| Compound | Symmetry | System | Functional | Remark | Result | experimental value |
|---|---|---|---|---|---|---|
| WSe2 (tungsten diselenide) | P-6m2 | at 2 GPa | GFN1-xTB (tight binding) | - | hole effective mass (harmonic mean over directions) 0.792 m0 | WSe2 (single layer, P63/mmc): hole mass 0.54 m_e (monolayer, film, ARPES) |
| As2O5 (arsenic pentoxide) | P6_3/mmc | - | rev-vdW-DF2 | doubtful | hole effective mass (harmonic mean over directions) 1.880 m0 | - |
| C3H4I2O2 | P21/c | at 1 GPa | r2SCAN+D3(BJ) | - | hole effective mass (harmonic mean over directions) 1.790 m0 | - |
| A-lanthanum oxide | - | -1% uniaxial strain along [11-20] | DFT (PBEsol) | doubtful | hole effective mass (harmonic mean over directions) 1.441 m0 | - |
| Cd3Zn4SSe6 | Cm | -0.75% uniaxial strain along [010] | DFT (PBEsol) | - | hole effective mass (harmonic mean over directions) 0.201 m0; strain energy E_s 0.321 meV/atom; tension-positive uniaxial stress -0.469 GPa | - |
| NaLiZnTe2 | P3m1 | +1.5% biaxial strain in the (0001) plane | DFT (PBEsol) | - | hole effective mass (harmonic mean over directions) 0.349 m0; strain energy E_s 2.161 meV/atom; half-trace of the in-plane stress tensor (compression negative) 0.980 GPa | - |
| In5AlP5Sb | Pmm2 | +2% uniaxial strain along [100] | GLLB-SC | doubtful | hole effective mass (harmonic mean over directions) 0.183 m0 | - |
| C3H12AlN | R3m | +3.6% biaxial strain in the (11-20) plane, other dimensions held | DFT-LDA | doubtful | hole effective mass (harmonic mean over directions) 3.220 m0 | - |
| C2HgN2 | I-42d | at 2 GPa | r2SCAN+D3(BJ) | - | hole effective mass (harmonic mean over directions) 2.372 m0 | - |
| InGaS3 | P6_1 | at 1.5 GPa | DFT (PBEsol) | doubtful: two programs disagree under PBEsol | hole effective mass (harmonic mean over directions) 1.714 m0 | - |
| Sr2SI2 | R-3m | - | LDA (VWN) | - | hole effective mass (harmonic mean over directions) 0.684 m0 | - |
| MgZn2Cl6 | C2/m | -0.75% biaxial strain in the (001) plane | hybrid DFT (HSE06) | doubtful | hole effective mass (harmonic mean over directions) 1.068 m0 | - |
| C7H4BrNS | P2_1 | - | r2SCAN+D3(BJ)-ATM | doubtful | hole effective mass (harmonic mean over directions) 4.192 m0 | - |
| Si2H7NS | Cc | +1.5% biaxial strain in the (001) plane, other dimensions held | SCAN | doubtful | hole effective mass (harmonic mean over directions) 1.928 m0 | - |
| C22H14N2O2S | C2/c | +1.6% biaxial strain in the (100) plane, other dimensions held | r2SCAN+D4 | doubtful | hole effective mass (harmonic mean over directions) 7.265 m0 | - |
| P2Se3 | P-3m1 | - | DFT (r2SCAN) | doubtful: the gap is so narrow that the bands may be inverted | hole effective mass (harmonic mean over directions) 0.334 m0 | - |
| FeNb2S6 | Cm | -1.6% uniaxial strain along [010] | HSE06+D3 | doubtful: two programs disagree under rVV10 | hole effective mass (harmonic mean over directions) 1.964 m0 | - |
| Sn2BiNbO6 | R3 | +4.5% uniaxial strain along [11-20] | r2SCAN+rVV10 | - | hole effective mass (harmonic mean over directions) 0.631 m0; strain energy E_s 12.25 meV/atom; tension-positive uniaxial stress 5.101 GPa | - |
| Sb2SeO6 | Ccce | - | DFT-LDA | - | hole effective mass (harmonic mean over directions) 1.412 m0 | - |
| SrCu3InS4 | Ama2 | - | DFT (PBEsol) | - | hole effective mass (harmonic mean over directions) 0.737 m0; median energy of optical excitations 4.269 eV | - |
| wurtzite zinc telluride | P6_3mc | -1% uniaxial strain along [11-20] | AM05 | - | hole effective mass (harmonic mean over directions) 0.238 m0; strain energy E_s 0.594 meV/atom; tension-positive uniaxial stress -0.675 GPa | unstrained ZnTe (zincblende, F-43m): hole mass 0.6 m_e |
| SrCaZnP2 | Cmc2_1 | - | GLLB-SC | - | hole effective mass (harmonic mean over directions) 0.423 m0 | - |
| NaBaHfNbO6 | F-43m | - | mBJ | doubtful | hole effective mass (harmonic mean over directions) 1.587 m0 | - |
| B6P5As | Cm | +1.12% shear strain between [001] and [010] | GFN1-xTB (tight binding) | - | hole effective mass (harmonic mean over directions) 0.229 m0; strain energy E_s 0.667 meV/atom; tangential stress 1.571 GPa | - |
| Cd4Mg3ZnS2Te6 | Cm | +4.5% shear strain between [010] and [100] | GLLB-SC | - | hole effective mass (harmonic mean over directions) 0.359 m0 | - |
| InSeS | C2/m | - | DFT (r2SCAN) | - | hole effective mass (harmonic mean over directions) 0.480 m0 | - |
| Xe (xenon) | Fm-3m | - | DFT-LDA | - | hole effective mass (harmonic mean over directions) 1.004 m0 | - |
| Al3Ga3S6TeSe2 | Cm | +1% biaxial strain in the (001) plane | TASK | - | hole effective mass (harmonic mean over directions) 0.835 m0 | - |
| Li2AlBSe4 | I-4 | - | DFT (r2SCAN) | - | hole effective mass (harmonic mean over directions) 0.480 m0; G_H 23.83 GPa; Hill Young's modulus E_H 61.36 GPa; elastic stiffness c11 77.33 GPa; elastic stiffness c12 23.82 GPa | - |
| C4H8N2O2S | P-1 | - | rVV10 | doubtful | hole effective mass (harmonic mean over directions) 3.529 m0 | - |
| C20H16Br2 | P-1 | +0.75% biaxial strain in the (001) plane | HISS | doubtful | hole effective mass (harmonic mean over directions) 5.553 m0 | - |
| C18H14O2S2 | P-1 | at 2 GPa | SCC-DFTB+LJ (tight binding) | doubtful | hole effective mass (harmonic mean over directions) 3.409 m0 | - |